Computed values

With OFR2, we obtain for MgPb3S4 in R-3m a theoretical max. energy gap near E_F of 0.385 eV and a theoretical E_gap (HOMO-LUMO) of 0.385 eV.
Calculations on a Li atom occupying a Cu lattice site (Li_Cu) in stannite Cu2HgSnS4 (on 1 of 8 sublattice sites) with HSE06 yield a theoretical max. energy gap near E_F of 0.954 eV and a theoretical E_gap (HOMO-LUMO) of 0.954 eV. Measurements on undoped Cu2HgSnS4 (I-42m) find a band gap of 0.9 eV (powder, diffuse reflectance).
With PBEsol, we obtain for a Te atom occupying a P lattice site (Te_P) (site 2 of 2) in orthorhombic CdP2 (on 1 of 16 sublattice sites) (remark: doubtful: the k-points may have missed a band edge, or a crossing of bands) a theoretical max. energy gap near E_F of 0.833 eV and a theoretical E_gap (HOMO-LUMO) of 0.000 eV. In experiments on undoped CdP2 (phase not stated), the band gap is 2.02 eV.
Calculations on I substituting for Se in Ba2Zn2O2SeTe in P3m1 (1 in 4) with DD-RSH-CAM (remark: doubtful) yield a theoretical max. energy gap near E_F of 0.933 eV, a net spin magnetization integrated over the cell of 0.500 μ_B and a largest local spin magnetic moment μ_spin of 0.030 μ_B.
With HSE06+D3(BJ), we obtain for Hf4SnS7Se3 in P3m1 a theoretical max. energy gap near E_F of 1.244 eV and a theoretical E_gap (HOMO-LUMO) of 1.244 eV.
With HSE06, we obtain for a S atom occupying a P lattice site (S_P) (site 4 of 5) in Ga5AlP5As in P1 (on 1 of 10 sublattice sites) a theoretical max. energy gap near E_F of 0.438 eV and a theoretical E_gap (HOMO-LUMO) of 0.000 eV.
With HSE06, we obtain for a S atom occupying a Te lattice site (S_Te) (site 3 of 4) in MgCd4SeTe4 in Cm (on 1 of 12 sublattice sites) a theoretical max. energy gap near E_F of 1.329 eV and a theoretical E_gap (HOMO-LUMO) of 1.329 eV.
Calculations on In3GaAl2As6 in Cm with PBEsol yield a theoretical max. energy gap near E_F of 0.345 eV and a theoretical E_gap (HOMO-LUMO) of 0.345 eV.
Calculations on a S atom occupying a Cl lattice site (S_Cl) in Fr2SiCl6 in Fm-3m (on 1 of 24 sublattice sites) with HSE06 (remark: doubtful: the run may have ended in a false, metastable or unconverged electronic or spin state) yield a theoretical max. energy gap near E_F of 3.013 eV and a theoretical E_gap (HOMO-LUMO) of 0.000 eV.
With r2SCAN, we obtain for an I atom occupying a Cl lattice site (I_Cl) in a sheet of ScOCl (on 1 of 8 sublattice sites) a theoretical max. energy gap near E_F of 3.593 eV and a theoretical E_gap (HOMO-LUMO) of 3.593 eV.
Calculations on Na2B2Se7 in P-1 with HSE06 yield a theoretical max. energy gap near E_F of 2.552 eV and a theoretical E_gap (HOMO-LUMO) of 2.552 eV.
With r2SCAN+rVV10, we obtain for CsZnAs in P-6m2 a theoretical max. energy gap near E_F of 0.780 eV and a theoretical E_gap (HOMO-LUMO) of 0.780 eV.
With B1WC, we obtain for InGaSeTe in P3m1 (remark: doubtful) a theoretical max. energy gap near E_F of 0.801 eV and a theoretical E_gap (HOMO-LUMO) of 0.801 eV.
With B1WC, we obtain for Ag2Bi2O2SSe in P4mm a theoretical max. energy gap near E_F of 1.294 eV and a theoretical E_gap (HOMO-LUMO) of 1.294 eV.
Calculations on GaAl2P2Sb in I-4m2 with HSE06 yield a theoretical max. energy gap near E_F of 1.629 eV and a theoretical E_gap (HOMO-LUMO) of 1.629 eV.
Calculations on a neutral S vacancy (V_S) (site 3 of 4) in Mg3Cd3S4Te2 in Cm (36-atom supercell) with HSE06 yield a theoretical max. energy gap near E_F of 1.723 eV and a theoretical E_gap (HOMO-LUMO) of 1.723 eV.
Calculations on a Si atom occupying an As lattice site (Si_As) in Al2PAs in Pca2_1 (on 1 of 8 sublattice sites) with LDA yield a theoretical max. energy gap near E_F of 0.476 eV and a theoretical E_gap (HOMO-LUMO) of 0.000 eV.
With HSE06, we obtain for a Ga atom occupying a B lattice site (Ga_B) (site 5 of 5) in AlB5N6 in P3m1 (with 20% gallium) a theoretical max. energy gap near E_F of 3.984 eV and a theoretical E_gap (HOMO-LUMO) of 3.984 eV.
Calculations on Bi substituting for As in InAsS3 in Pnma (1 in 8) with HSE06+D3(BJ) yield a theoretical max. energy gap near E_F of 1.571 eV and a theoretical E_gap (HOMO-LUMO) of 1.571 eV.
With DD-r2SCANH, we obtain for F substituting for N in SiC2N4 in Pn-3m (1 in 16) a theoretical max. energy gap near E_F of 7.298 eV and a theoretical E_gap (HOMO-LUMO) of 7.298 eV.
With DD-RSH-CAM, we obtain for Lu2TaNbO8 in P2 a theoretical max. energy gap near E_F of 6.590 eV and a theoretical E_gap (HOMO-LUMO) of 6.590 eV.
Calculations on Zn substituting for Cd in CdHg2Te3 in Cc (1 in 6) with CAM-B3LYP yield a theoretical max. energy gap near E_F of 2.507 eV and a theoretical E_gap (HOMO-LUMO) of 2.507 eV.
With r2SCAN, we obtain for Ga substituting for Zn in Cu2ZnSiSSe3 in Cm (1 in 4) a theoretical max. energy gap near E_F of 0.433 eV and a theoretical E_gap (HOMO-LUMO) of 0.000 eV.
With PBEsol, we obtain for an I atom occupying a S lattice site (I_S) in HgTl4S2 in P-1 (on 1 of 10 sublattice sites) a theoretical max. energy gap near E_F of 0.268 eV and a theoretical E_gap (HOMO-LUMO) of 0.000 eV.